DFT results

ZnY (R-3m, #166) / PBEsol / volume: 24.1 Å³/atom; vs measured: ZnY (Pm-3m): volume = 22.56 Å³/atom (diffraction)
Sb2Te3 (R-3m, #166), external pressure of 4 GPa / PET-MAD-S 1.6+D3(BJ) (machine-learned potential) / volume: 29.6 Å³/atom; vs measured: Sb2Te3 (R-3m) at ambient pressure: volume = 31.97 Å³/atom (302 K, diffraction)
GaInSbAs (R3m, #160) / PBE+D3(BJ) / volume: 29.1 Å³/atom
ordered Si0.5Ge0.5 (Pmma, #51) / PET-MAD-S 1.6 (machine-learned potential) / volume: 21.4 Å³/atom
ZrC (P63/mmc) / PBE / volume: 13.8 Å³/atom; vs measured: ZrC (Fm-3m): volume = 12.98 Å³/atom (298 K, diffraction)
Cu2BaO2 (I41/amd, #141) / r2SCAN / volume: 16.5 Å³/atom; vs measured: volume = 16.48 Å³/atom (diffraction)
BeO (F-43m), +1.6% biaxial strain in the (111) plane / PET-OMat-S (machine-learned potential) / volume: 7.3 Å³/atom; vs measured: unstrained BeO (P63mc): volume = 6.90 Å³/atom (diffraction)
AlGaInN3 (P3m1, #156), ε_biax = -0.75% in the (0001) plane / PET-MAD-S 1.6+D3(BJ) (machine-learned potential) / volume: 12.1 Å³/atom
SnCdGe2O7 (C2, #5), ε_biax = -2.4% in the (001) plane / PBEsol / volume: 12.7 Å³/atom
Pb2Au3Ag3 (R3m, #160) / PBEsol / volume: 19.5 Å³/atom
SnPb3S4 (P4/mmm, #123), ε_biax = +0.8% in the (110) plane / optB88-vdW / volume: 26.9 Å³/atom
ordered In0.5Ga0.5S (I222, #23) / r2SCAN / volume: 23.5 Å³/atom
wurtzite CdS (P63mc, #186), ε_biax = -2.4% in the (0001) plane / PET-MAD-S 1.6+D3(BJ) (machine-learned potential) / volume: 24.4 Å³/atom; vs measured: unstrained CdS (P63mc): volume = 25.12 Å³/atom (diffraction)
Mo2Sn2S3Te5 (Pm, #6) / PBE+D3(BJ) / volume: 24.7 Å³/atom
Nb2TaN3 (P21/m, #11), -1% strain applied along the [001] axis / PBEsol / volume: 10.5 Å³/atom
TiAl2BaO6 (P4/mmm, #123) / PW91 / volume: 10.6 Å³/atom